| Formula | Symmetry | System | lab value | Theory | Remark | Result |
|---|---|---|---|---|---|---|
| CuO | P42/mmc | +4.5% biaxial strain in the (100) plane, other dimensions held | - | PBE | - | electronic DOS in a window of about ±0.2 eV centered on the Fermi energy 0.566 states/eV per atom; Fermi velocity averaged over the Fermi surface 2.919 10⁵ m/s |
| ordered HfS₁.₅Se₀.₅ | - | isolated sheet | - | HSE06@PBE | - | calculated direct band gap 1.917 eV |
| Mn6SnGeC2 | P4/mmm | - | - | MACE-MPA-0 (machine-learned potential) | - | heat of formation -0.1 eV/atom |
| halite (NaCl) | - | - | band gap = 8.5 eV | PBE | - | calculated energy gap 5.0 eV |
| monoclinic Cd₂GeSiN₄ | Pc | at the lattice parameters of Cd₂SnSiN₄ | - | PBE | - | mean nearest-neighbour distance 1.970 Å; average nearest-neighbor distance at the 4-coordinate Ge site 1.922 Å |
| B2NP | P3m1 | - | - | PBE0 | - | calculated direct band gap 2.539 eV |
| tetragonal rubidium scandium titanium oxide RbScTi₂O₆ | I-42m | - | - | r2SCAN | - | electron band mass 1.39 m_0 |
| 3R beta-CuCNS | - | - | CuCNS (Pbca): volume = 16.53 Å³/atom (diffraction) | PBE+D3 | - | volume per atom 17 Å3/atom |
| rhombohedral Al₈C₄S₃O | R3m | under biaxial strain of +1.5% in the (0001) plane | - | HSE06@PBE | - | calculated energy gap 1.3 eV |
| CdZnCl4 | - | sheet | - | optB88-vdW | doubtful: the pseudopotential, basis or grid may have caused an error | frequency of the lowest Γ-point optical mode (negative values denote imaginary frequencies) -150.9 cm^-1 |
| ZrSSe | - | isolated sheet | - | PBEsol | - | average two-dimensional elastic modulus E2D 69.93 N/m |
| orthorhombic strontium calcium tungsten oxide Sr₂CaWO₆ | Pmmn | - | Sr2CaWO6 (double perovskite, P21/c): band gap = 3.51 eV (powder, optical gap quoted from earlier work) | PBE0@PBE | - | calculated direct band gap 5.387 eV |